DFT results

zinc-blende cadmium telluride in F-43m, #216, lithium substituting for cadmium, 1 out of 16; rev-vdW-DF2 (remark: doubtful: it includes the strain energy of another functional's geometry); substitution energy E<sub>sub</sub> -0.28 eV
tetragonal γ-lithium aluminate(001) surface, 4.7 Å thick film; HSE06@PBE; computed electronic band gap 5.10 eV
CdI2-type MgBr2 in P-3m1, Te substituting for Br, under -0.5% of biaxial strain in the (0001) plane, 1 in 18; PBE+D3(BJ); substitution energy E<sub>sub</sub> 3.33 eV
GaAl<sub>3</sub>N<sub>3</sub>P in P3m1, #156; DFT (PBE); density of electronic states g(E) within roughly 0.2 eV on either side of the Fermi level 0.062 states/eV per atom; G<sub>H</sub> 79.01 GPa; polycrystalline Young's modulus (Hill) 200.3 GPa; C<sub>11</sub> 255.6 GPa; C<sub>12</sub> 87.38 GPa; C<sub>13</sub> 85.43 GPa
Nb<sub>3</sub>W<sub>5</sub>Se<sub>8</sub>S<sub>8</sub> in P1, #1; vdW-DF-C09 (remark: doubtful); density of electronic states g(E) within roughly 0.4 eV on either side of the Fermi level 0.375 states/eV per atom
In3Al2P2As3 in R3m; DFT (PBEsol); reciprocal of the direction-averaged inverse hole effective mass 0.153 mₑ; G<sub>H</sub> 33.11 GPa; polycrystalline Young's modulus (Hill) 85.14 GPa; C<sub>11</sub> 117.4 GPa; C<sub>12</sub> 44.18 GPa
Ta3Nb3As2P4 in Cm; DFT (PBEsol); E<sub>f</sub> -0.93 eV/atom
cubic double perovskite strontium chromium rhenium oxide; DFT (PBE) (remark: doubtful); lattice parameter a 7.854 Å; density 6.983 g cm⁻³; ⟨d<sub>NN</sub>⟩ 2.126 Å; average nearest-neighbor distance around Sr (CN = 12) 2.777 Å [experiment: a = 7.815 Å (powder, X-ray diffraction)]
ordered Ge<sub>0.75</sub>Si<sub>0.25</sub>O<sub>2</sub> in Cmmm, #65, arsenic substituting for oxygen (site 3 of 3), 1 out of 16; r2SCAN meta-GGA; substitution energy E<sub>sub</sub> 8.56 eV
Hf2CN in P4/mmm; PET-MAD-S 1.6 (machine-learned potential); volume 12.1 A^3/atom
CoNi2Cl5Br in Cm; TASK; largest on-site spin moment 2.619 μ_B
SnSi<sub>2</sub>O<sub>6</sub> in C2, #5; DFT (PBE); volume 14.5 A^3/atom